- hexagonal ordered Ba1.5Ca1.5SbN [P63/mmc]: hybrid DFT (HSE06) theoretical bandgap 1.4 eV
- monoclinic Bi2Si2O7 [C2/m]: r²SCANh theoretical bandgap 3.4 eV
- monoclinic GeSiTe3 [C2/m]: hybrid DFT (HSE06) theoretical bandgap 0.5 eV
- tetragonal ordered Cd0.2Zn0.8S [I-4]: hybrid DFT (HSE06) theoretical bandgap 3.0 eV [measured: Cd0.2Zn0.8S (alloy, F-43m): band gap 3.25 eV (film, 190 nm, optical absorption)]
- orthorhombic ZnNa2Br4 [Pnma]: hybrid DFT (HSE06) theoretical bandgap 5.1 eV
- orthorhombic ZnCa3O [Cmcm]: DFT (r2SCAN) theoretical bandgap 0.0 eV
- tetragonal ordered BeTe0.5Se0.5 [I-42d]: hybrid DFT (HSE06) theoretical bandgap 2.9 eV
- trigonal Ti6C5 [P-3m1]: DFT (r2SCAN) theoretical bandgap 0.0 eV
- tetragonal ordered Mg0.5Cd0.5SiP2 [I-4]: hybrid DFT (HSE06) theoretical bandgap 2.1 eV
- LiZnInF6 [P321]: DFT (r2SCAN) theoretical bandgap 4.9 eV
- triclinic Al2MgSi2O8 [P-1]: r²SCAN+rVV10 theoretical bandgap 5.5 eV
- trigonal ZnTlLiSe2 [P3m1]: G0W0 with spin-orbit coupling theoretical bandgap 1.9 eV
- tetragonal ThGeO4 [I41/amd]: DD-r²SCANH with spin-orbit coupling theoretical bandgap 7.0 eV
- rhombohedral AlS [R3m]: hybrid DFT (HSE06) theoretical bandgap 2.2 eV
- Ti4Fe2As3 [Amm2]: DFT (r2SCAN) theoretical bandgap 0.0 eV
- CeMg2Si2-type Pd2BaAs2: r²SCAN+rVV10 theoretical bandgap 0.0 eV [measured: band gap 0 eV (a metal, no gap)]
- rhombohedral YNaS2 [R-3m]: DD-r²SCANH with spin-orbit coupling theoretical bandgap 3.9 eV [measured: YNaS2 (R-3m): band gap 4.01 eV (doped, band edge in photoluminescence excitation)]
- trigonal SnHgTeO6 [P-31c]: hybrid DFT (HSE06) theoretical bandgap 2.1 eV
- tetragonal Co2SmGe2 [I4/mmm]: DFT (r2SCAN) (remark: 4f levels left out) theoretical bandgap 0.0 eV
- tetragonal MgKAs [P4/nmm]: hybrid DFT (HSE06) theoretical bandgap 1.9 eV
- monoclinic In2CdCu2Se5 [Cm]: hybrid DFT (HSE06) theoretical bandgap 0.6 eV
- rhombohedral InSiS3 [R-3]: hybrid DFT (HSE06) theoretical bandgap 2.1 eV
- Er3Au3Sb4 [I-43d]: hybrid DFT (HSE06) (remark: 4f levels left out) theoretical bandgap 1.0 eV
- chalcopyrite CuInS2 [I-42d]: DD-r²SCANH with spin-orbit coupling theoretical bandgap 1.1 eV [measured: band gap 1.53 eV (chalcopyrite, 300 K)]